[HSE06] trigonal NaB3N in P-3m1: calculated energy gap = 2.34 eV
[r2SCAN] Lu3Al5O12 in Ia-3d: calculated energy gap = 5.27 eV; vs experimental value: band gap 7.0 eV (garnet)
[DD-r²SCANH with spin-orbit coupling] rhombohedral perovskite BiAlO3: calculated energy gap = 4.27 eV
[HSE06] triclinic Ba4Ti11O26 in P1: calculated energy gap = 4.18 eV
[r²SCANh] rhombohedral PbLa7GaAl7O24 in R3: calculated energy gap = 1.50 eV
[HSE06] natisite-type Li2TiGeO5: calculated energy gap = 5.55 eV
[r²SCAN+rVV10] orthorhombic Ba3Cu2Ge2 in Immm: calculated energy gap = 0.00 eV
[HSEsol] monoclinic Na2Sr2(O2)3 in C2/m: calculated energy gap = 4.51 eV
[r2SCAN] orthorhombic LaNb3O9 in P2_12_12_1: calculated energy gap = 2.68 eV; vs experimental value: LaNb3O9 (perovskite): band gap 3.22 eV
[r²SCAN0] triclinic Sr15LaAcHf15O48 in P1: calculated energy gap = 6.77 eV
[HSE06] HfPO3N in P41: calculated energy gap = 4.95 eV
[HSE06] AcPS in Pnma: calculated energy gap = 0.87 eV
[r²SCAN+rVV10] cubic Ni2Cu2Zn3Ge in Pn-3m: calculated energy gap = 0.00 eV
[r²SCANh] monoclinic La8Ga15SbO36 in Cm: calculated energy gap = 2.81 eV
[HSE06] triclinic MoSi7Se8S7Cl in P1: calculated energy gap = 2.18 eV
[DD-r²SCANH with spin-orbit coupling] monoclinic K2ZrSnTe4 in P2/c: calculated energy gap = 1.23 eV
[HSE06] Ga2Te2S in Cc: calculated energy gap = 2.37 eV
[r2SCAN] orthorhombic Sr5NiPd2Zn2 in Pnma: calculated energy gap = 0.00 eV
[G0W0 with spin-orbit coupling] cubic MgZnO2 in Fd-3m: calculated energy gap = 5.38 eV; vs experimental value: Mg0.5Zn0.5O (alloy): band gap 4.5 eV (film, metastable solid solution)
[HSEsol] Cu16Zn8Sn8OTe7Se24 in Cm: calculated energy gap = 0.44 eV
[PBEsol] cubic TiC: calculated energy gap = 0.00 eV
[HSE06] tetragonal CdSb2 in I4_122: calculated energy gap = 0.41 eV
[optB86b-vdW] Ba2IrCu in R3m: calculated energy gap = 0.00 eV
[HSE06] monoclinic BiSb3S6 in P2_1/m: calculated energy gap = 1.51 eV
[r2SCAN] rhombohedral HfZr2WC4 in R-3m: calculated energy gap = 0.00 eV
[an optimally tuned hybrid] triclinic Na6(BO4)(BO3) in P-1: calculated energy gap = 7.30 eV
[HSE06] triclinic GdBi15Te16Se16 in P1: calculated energy gap = 0.45 eV
[r2SCAN] trigonal Co2Al3 in P-3m1: calculated energy gap = 0.00 eV
[HSE06] triclinic Ba7Sr6Cd(O2)14 in P-1: calculated energy gap = 4.50 eV
[GW (G0W0 from r²SCAN)] orthorhombic SnSe in Pnma, start: r²SCAN: calculated energy gap = 1.31 eV; vs experimental value: band gap 0.9 eV (orthorhombic GeS type)
[HSE06] orthorhombic Zr3Pt2CuInSn2 in Imm2: calculated energy gap = 0.68 eV
[r2SCAN] orthorhombic HfTaB4 in Immm: calculated energy gap = 0.00 eV